Computed values

Calculations on Mo<sub>2</sub>Se<sub>3</sub>Te in P3m1 (+1% equibiaxial strain in (0001)) with PBE+D3(BJ) (remark: doubtful) yield a mean electronic relative permittivity of 15.69 and a long-wavelength refractive index (mean over directions) of 3.961.
With DFT-PBEsol, we obtain for Cd<sub>2</sub>SnCuO<sub>4</sub> in Pmm2 (remark: doubtful) a density of states within about 0.2 eV of the Fermi level of 0.260 states/eV per atom and a spin polarisation near the Fermi level of -57.69 %.
With DFT-r2SCAN, we obtain for Bi₃Ir in Im3̄ a Poisson's ratio (Hill average) of 0.268, a longitudinal speed of sound in a polycrystal of 3.534 km/s, a transverse speed of sound in a polycrystal of 1.990 km/s and an elastic Debye temperature of 215.1 K.
With PBE+D3(BJ), we obtain for Li<sub>3</sub>Ag in Fm-3m (+0.8% equibiaxial strain in (001)) a volume of 15 Å³ per atom.
With DFT-PBEsol, we obtain for Rb<sub>2</sub>TeCl<sub>3</sub>I<sub>3</sub> in R3m (cell parameters taken from Cs<sub>2</sub>TeCl<sub>3</sub>I<sub>3</sub>) (remark: doubtful) a hole mass (harmonic mean over directions) of 1.683 m_e.
Calculations on KLaZr<sub>2</sub>O<sub>6</sub> in P4/mmm with DFT-r2SCAN (remark: doubtful: it includes the strain energy of another functional's geometry) yield a formation energy of -3.5 eV per atom.
Calculations on Ti<sub>2</sub>N<sub>2</sub>O in Cmcm (P = 4 GPa) with DFT-PBEsol yield a density of 3.585 g/cm³, a mean distance to the nearest neighbour of 1.860 Å and a mean distance from the Ti site to its 4 nearest neighbours of 1.931 Å.
Calculations on AgAlTe2 in R-3m with DFT-PBEsol yield a density of states within about 0.2 eV of the Fermi level of 0.366 states/eV per atom and a mean Fermi velocity of 5.223 10⁵ m/s.
With SevenNet-l3i5 (machine-learned potential), we obtain for TaWMoP3 in P-6m2 (P-6m2 order with 14% unlike pairs) a volume of 15 Å³ per atom.
As measured, unstrained Sr2In2O5 (Ima2) has a volume of 15.46 Å³/atom (diffraction). With DFT-r2SCAN, we obtain for brownmillerite Sr2In2O5 in Ima2 (+0.8% uniaxial strain along [100]) a volume of 16 Å³ per atom.
Calculations on IrNi2Si6 in P-3m1 with rVV10 yield a density of states within about 0.2 eV of the Fermi level of 0.301 states/eV per atom.
With DFT-PBEsol, we obtain for PbZrNSb in P3m1 a volume of 24 Å³ per atom.
Calculations on rock-salt TiN in Fm-3m (+1.5% uniaxial strain along [110]) with GFN1-xTB (tight binding) (remark: without LO-TO splitting) yield a highest zone-center phonon of 300 cm⁻¹.
With DFT-PBEsol, we obtain for wolframite-type MgWO<sub>4</sub> ((010) in-plane biaxial strain of -3%, no out-of-plane cell relaxation) an electron effective mass of 1.84 electron masses.
Calculations on MgCdGe<sub>2</sub>P<sub>4</sub> in I-4 (-2.4% equibiaxial strain in (001)) with DFT-PBEsol yield a strain normal to the (001) plane of 2.980 %.
Calculations on Hf<sub>3</sub>SnO<sub>8</sub> in P4/mmm with DFT-PBE yield a hole mass (harmonic mean over directions) of 0.871 m_e.